Calculations on W₃Zn₂CdAl₆ (space group #69) with WC yield a DOS within ~0.4 eV of E_F of 0.137 states/eV per atom.

Calculations on chalcopyrite ZnSiAs₂ with HSE06 yield a calculated E_gap of 1.80 eV. In the lab, ZnSiAs2 (I-42d) shows a band gap of 1.7 eV.

Calculations on Ca₂LaN₂ (space group #166) with SevenNet-0 (machine-learned potential) (remark: doubtful: it includes the strain energy of another functional's geometry) yield an enthalpy of formation of -1.05 eV/atom.

Calculations on Sr4PbTe5 (space group I4/m) with PBEsol yield an elastic modulus C13 of 9.96 GPa, an elastic modulus C33 of 93.25 GPa, an elastic modulus C44 of 13.42 GPa, a polycrystalline Poisson's ratio ν (Hill average) of 0.259, a longitudinal sound velocity v_l (polycrystalline) of 3.438 km/s and a polycrystalline shear wave velocity of 1.961 km/s.

With r2SCAN+SOC, we obtain for Ti4CoP (space group I422) an average volume per atom of 14.5 Å3/atom.

Calculations on AgCu₂I₄ (space group #82) with r²SCAN yield a lowest zone-centre optic mode frequency (negative when imaginary) of 39.14 cm^-1.

Calculations on K₃Ta₂PO₉ (space group #164) with BLYP yield an effective mass of electrons of 0.57 m_e.

With LDA, we obtain for Be₅Ti (space group #191) a bulk modulus B_0 of 139 GPa.

With AM05, we obtain for YZn2Ge (space group P4/mmm) (+1.6% biaxial strain in the (001) plane) a DOS within ~0.2 eV of E_F of 0.291 states/eV per atom, a mean Fermi velocity ⟨v_F⟩ of 8.898 10⁵ m/s, a ΔE vs. the undeformed cell of 5.439 meV/atom and a ⟨σ_∥⟩ (tension positive) of 2.905 GPa.

With PBEsol, we obtain for Pb₃Cd₂S₅ (space group #166) an average volume per atom of 23.1 Å3/atom.

Calculations on TiNbZr4Zn6 (space group I4/mmm) with LDA (remark: doubtful: it includes the strain energy of another functional's geometry) yield a formation energy referenced to the P4/mmm phases of TiZr₂Zn₃ and NbZr₂Zn₃ of 11.61 meV/atom.

Calculations on LiLa₂CuO₂S₂ (space group #115) ((100)-plane biaxial strain: +0.8%) with HISS yield a calculated E_gap of 3.76 eV.

Calculations on SnSi₅ (space group #44) with PBEsol yield a Hill shear modulus of 52.12 GPa, a Young's modulus E in the Hill approximation of 129.0 GPa, a polycrystalline Poisson's ratio ν (Hill average) of 0.238, a theoretical Vickers hardness (H_v, empirical model) of 7.869 GPa and a longitudinal sound velocity v_l (polycrystalline) of 6.820 km/s.

With r2SCAN+rVV10, we obtain for Hf₃Se₄Te₂ (space group #164) (remark: without LO-TO splitting) an ω_max(Γ) of 221 cm^-1.

With PBEsol, we obtain for Na2AgCl3 (space group Immm) (+1% biaxial strain in the (001) plane) an average volume per atom of 21.5 Å3/atom.

With CHGNet 0.3.0 (machine-learned potential), we obtain for C49 HfSi₂ (remark: without LO-TO splitting) an ω_max(Γ) of 367 cm^-1.

With HSE06, we obtain for Au5Sn (space group R32) a lowest zone-centre optic mode frequency (negative when imaginary) of 38.71 cm^-1.

Calculations on Na3In3SeS5 (space group P31m) (at 1.5 GPa) with TASK yield a calculated minimum direct band gap of 3.360 eV.

Calculations on SnSiGe₂ (space group #31) with PBEsol yield a maximum phonon frequency at Γ (simulation cell) of 379.3 cm^-1 and a formation energy referenced to the Pmn21 phases of SnGe₃ and SnSi₃ of 6.152 meV/atom.

Calculations on Na2SrSnS4 (space group I-42m) with GW (G0W0@LDA) yield a calculated E_gap of 3.40 eV. As measured, Na2SrSnS4 (trigonal, R3c) has a band gap of 3.12 eV.

Calculations on CdZnSc4O8 (space group F-43m) with PBEsol yield a calculated E_gap of 3.03 eV.

With r2SCAN+D3(BJ), we obtain for Sn₃S₄Se₂ (space group #12) (-1.5% uniaxial strain parallel to [010]) an average volume per atom of 24.1 Å3/atom.

With HSE06, we obtain for RbNiH (space group #63) (remark: doubtful: the cells may be in different spin or electronic states, so their differences needn't come from the stated change) an average volume per atom of 23.2 Å3/atom.

With r2SCAN+SOC, we obtain for Cu₂HgTiSSe₃ (space group #8) an average volume per atom of 22.5 Å3/atom.

Calculations on GeSi₇C₂ (space group #160) ((0001)-plane biaxial strain: -1%) with PBEsol yield an average volume per atom of 16.0 Å3/atom.

With WC, we obtain for In4AlAs5 (space group I-4m2) (on the lattice of In4AlP5) a calculated minimum direct band gap of 0.619 eV.

With PET-OMat-S (machine-learned potential), we obtain for Mn3Ag3O4 (space group R-3m) (remark: not the ground state) an elastic modulus C11 of 60.57 GPa, an elastic modulus C12 of 47.64 GPa, an elastic modulus C13 of 8.50 GPa, an elastic modulus C33 of 30.11 GPa and an elastic modulus C44 of 0.54 GPa.

With DD-RSH-CAM, we obtain for MgBe₂F₆ (space group #162) a calculated E_gap of 15.53 eV.

Calculations on CaPdCu₂ (space group #160) with PET-OMat-S (machine-learned potential) yield an elastic modulus C44 of 14.73 GPa, a polycrystalline Poisson's ratio ν (Hill average) of 0.289, a longitudinal sound velocity v_l (polycrystalline) of 3.809 km/s, a polycrystalline shear wave velocity of 2.075 km/s and an elastic-constant Debye temperature T_D of 257.9 K.

With PBEsol, we obtain for Ra₂SrS₃ (space group #71) an average volume per atom of 32.0 Å3/atom.

With r²SCAN, we obtain for TiHf₂S₂Se₄ (space group #5) a calculated E_gap of 0.48 eV.

Calculations on Ga₂SSe₂ (space group #8) with r²SCAN yield a calculated minimum direct band gap of 1.184 eV.